{"formula": "Nb2CAs MAX phase", "sg": "P63/mmc", "experiment": "bulk modulus = 224 GPa (295 K, synchrotron X-ray diffraction in a diamond anvil cell to 41 GPa)", "xc": "optB88-vdW", "incompressibility [GPa]": 205}
{"formula": "Na3Li(SO4)2·6H2O", "sg": "R3c, No. 161", "xc": "PBEsol", "incompressibility [GPa]": 32}
{"formula": "CeSn3", "sg": "Pm-3m, No. 221", "experiment": "bulk modulus = 54 GPa", "xc": "r2SCAN, Reuss's bound at 300 K", "incompressibility [GPa]": 54}
{"formula": "C15 CaAl2", "experiment": "bulk modulus = 47 GPa", "xc": "revPBE", "incompressibility [GPa]": 54}
{"formula": "holmium orthophosphate (HoPO4)", "sg": "I4_1/amd, No. 141", "experiment": "bulk modulus = 152 GPa (zircon, single crystal, 300 K, high-pressure single-crystal XRD)", "xc": "SCAN", "incompressibility [GPa]": 152}
{"formula": "B1 zirconium monocarbide", "experiment": "bulk modulus = 223 GPa (cubic, 293 K, polycrystal average from single-crystal data)", "xc": "HSEsol", "incompressibility [GPa]": 247}
{"formula": "spinel MnFe2O4", "sg": "Fd-3m", "experiment": "bulk modulus = 185 GPa (spinel)", "xc": "LAK", "incompressibility [GPa]": 161}
{"formula": "Na2Mg(CO3)2", "sg": "R-3", "experiment": "bulk modulus = 71.1 GPa (single crystal, synchrotron single-crystal XRD in a diamond-anvil cell to 13.7 GPa)", "xc": "r2SCANh, Reuss's bound, as under hydrostatic pressure", "incompressibility [GPa]": 74}
{"formula": "antifluorite magnesium germanide", "experiment": "bulk modulus = 54.6 GPa (Voigt average from measured stiffnesses)", "xc": "B3LYP", "incompressibility [GPa]": 52}
{"formula": "diaspore (aluminium oxyhydroxide)", "case": "on the r2SCAN structure", "experiment": "bulk modulus = 145.3 GPa (ultrasonics by Haussühl)", "xc": "AFQMC, under hydrostatic pressure", "remark": "in a supercell of 32 atoms, carried to the infinite crystal by the RPA", "incompressibility [GPa]": 146}
{"formula": "pseudobrookite magnesium dititanate", "experiment": "bulk modulus = 165 GPa (karrooite (pseudobrookite type), ordered cations, K' fixed at 4, high-pressure X-ray diffraction)", "xc": "r2SCAN+rVV10", "incompressibility [GPa]": 181}
{"formula": "orthorhombic tin monoselenide", "sg": "Pnma, No. 62", "experiment": "bulk modulus = 31.1 GPa (alpha-SnSe, GeS type, orthorhombic Pnma, synchrotron powder XRD in DAC)", "xc": "HSEsol", "incompressibility [GPa]": 35}
{"formula": "orthorhombic LaGaO3", "sg": "Pnma", "experiment": "bulk modulus = 165 GPa (second-order Birch-Murnaghan fit to published V-P data)", "xc": "PBE, under hydrostatic pressure", "incompressibility [GPa]": 153}
{"formula": "rhombohedral LAO", "experiment": "bulk modulus = 195.8 GPa (average of Carpenter et al.'s measured elastic constants)", "xc": "r2SCAN+D4", "incompressibility [GPa]": 204}
{"formula": "NbFeSb", "sg": "F-43m", "xc": "PET-MAD, Reuss's bound at 300 K, on a structure that the potential relaxed and DFT didn't", "incompressibility [GPa]": 157}
{"formula": "yttrium hexaboride (YB6)", "sg": "Pm-3m, No. 221", "experiment": "bulk modulus = 165.9 GPa (cubic CaB6-type, 300 K, synchrotron X-ray diffraction in diamond anvil cell)", "xc": "revPBE", "incompressibility [GPa]": 168}
{"formula": "CePO4", "sg": "P21/c", "experiment": "bulk modulus = 121 GPa (polycrystal)", "xc": "RPBE", "incompressibility [GPa]": 86}
{"formula": "NbN", "sg": "Fm-3m", "experiment": "bulk modulus = 319 GPa (on a polycrystal)", "xc": "r2SCAN+rVV10", "incompressibility [GPa]": 332}
{"formula": "Ta2AlC MAX phase", "experiment": "bulk modulus = 251 GPa (MAX phase)", "xc": "PET-OMAD, Reuss's bound at 300 K, on a structure that the potential relaxed and DFT didn't", "incompressibility [GPa]": 180}
{"formula": "orthorhombic Fe7C3", "sg": "Pnma, No. 62", "experiment": "Fe7C3 (hexagonal, ferromagnetic, P63mc): bulk modulus = 201 GPa (300 K, powder XRD in diamond-anvil cell and multi-anvil press)", "xc": "optB88-vdW", "incompressibility [GPa]": 242}
{"formula": "BaV2O6·H2O", "sg": "P2_12_12_1, No. 19", "xc": "revPBE, Reuss's bound, as under hydrostatic pressure", "remark": "it relaxed far from the starting structure", "incompressibility [GPa]": 14}
{"formula": "chromium(III) oxychloride (CrOCl)", "sg": "Pmmn, No. 59", "experiment": "bulk modulus = 29 GPa (orthorhombic FeOCl-type layered ambient phase, single crystal, single-crystal x-ray diffraction in diamond anvil cell)", "xc": "vdW-DF-cx, Reuss's bound, as under hydrostatic pressure", "incompressibility [GPa]": 17}
{"formula": "cubic perovskite cesium lead trichloride", "experiment": "bulk modulus = 20.5 GPa (cubic perovskite, single crystal, 323 K, adiabatic, Hill average from single-crystal elastic constants, ultrasonic pulse)", "xc": "B3LYP", "incompressibility [GPa]": 21}
{"formula": "cesium thiocyanate (CsSCN)", "sg": "Pnma, No. 62", "experiment": "bulk modulus = 13.2 GPa (adiabatic)", "xc": "LDA, Reuss's bound, as under hydrostatic pressure", "incompressibility [GPa]": 19}
{"formula": "bixbyite lutetia", "experiment": "bulk modulus = 139.74 GPa (Mn2O3 type, polycrystal, 293 K, adiabatic, 96% dense, resonance)", "xc": "r2SCAN, Reuss's bound at 300 K", "incompressibility [GPa]": 158}
{"formula": "barringerite (diiron phosphide)", "experiment": "bulk modulus = 165 GPa (powder)", "xc": "MS2", "incompressibility [GPa]": 218}
{"formula": "otavite (CdCO3)", "sg": "R-3c", "experiment": "bulk modulus = 98 GPa (powder, 295 K, X-ray P-V data to 7.3 GPa)", "xc": "RPBE", "incompressibility [GPa]": 76}
{"formula": "Fe4O5", "sg": "Cmcm, No. 63", "experiment": "bulk modulus = 188 GPa (high-pressure Fe4O5, powder, 300 K, synchrotron XRD in diamond-anvil cell)", "xc": "PBE+U", "incompressibility [GPa]": 161}
{"formula": "Rh", "sg": "Fm-3m", "experiment": "bulk modulus = 270.4 GPa (300 K)", "xc": "vdW-DF2", "incompressibility [GPa]": 192}
{"formula": "PdCrO2 delafossite", "xc": "optB88-vdW, Reuss's bound, as under hydrostatic pressure", "incompressibility [GPa]": 160}
{"formula": "α-NiS", "sg": "P63/mmc", "experiment": "bulk modulus = 156 GPa (NiAs type, isothermal, powder XRD)", "xc": "r2SCAN0", "incompressibility [GPa]": 111}
{"formula": "zinc-blende aluminium phosphide", "sg": "F-43m, No. 216", "experiment": "bulk modulus = 95 GPa", "xc": "optB86b-vdW", "incompressibility [GPa]": 85}